Computed values

HSE06 run on ordered Mg0.5Hg0.5S (space group P-4m2), (001) biaxial strain, ε = -1% finished: calculated smallest direct gap = 2.096 eV
PBEsol run on ordered Sn0.125Si0.875 (space group P-4m2), cell parameters taken from GeSi7 (remark: doubtful: the gap is so narrow that the bands may be crossed or inverted) finished: calculated smallest direct gap = 0.136 eV
PBE0@PBE run on B2PSb (space group R3m), -1.5% uniaxial strain parallel to [0001] finished: calculated smallest direct gap = 2.923 eV
PBEsol run on wurtzite boron phosphide, under 3 GPa pressure finished: calculated smallest direct gap = 2.688 eV; vs observed: BP (F-43m): smallest direct gap = 4.25 eV (film, photo- and electroreflectance)
PBE0@PBE run on LN (space group P63) finished: calculated smallest direct gap = 5.895 eV; vs observed: LiNbO3 (R3c): smallest direct gap = 3.9 eV (single crystal, 298 K, direct transition)
PBE0@PBE run on sodium hexafluoroantimonate(V) (space group Fm-3m), under 2.5 GPa pressure finished: calculated smallest direct gap = 8.640 eV
HSE03 run on AlGaScN3 (space group P3m1) finished: calculated smallest direct gap = 3.066 eV
GW (G0W0 from PBE) run on B1 table salt finished: calculated smallest direct gap = 8.133 eV; vs observed: band gap = 8.5 eV (rock-salt, approximate)
PBE0@PBE run on Cd2CaP2 (space group P-3m1), (0001) biaxial strain, ε = +1.2% finished: calculated smallest direct gap = 2.199 eV; vs observed: unstrained Cd2CaP2 (P-3m1): band gap = 1.58 eV (powder, photoluminescence)
r2SCAN+D3(BJ) run on PbLiF3 (space group Pm-3m) finished: calculated smallest direct gap = 4.394 eV
r²SCAN run on B3 aluminum arsenide, under 2 GPa pressure finished: calculated smallest direct gap = 2.851 eV; vs observed: AlAs (F-43m) at ambient pressure: smallest direct gap = 2.9 eV (300 K)
HSE06 run on zinc-blende beryllium sulphide (space group F-43m), +1.6% uniaxial strain parallel to [111] finished: calculated smallest direct gap = 6.623 eV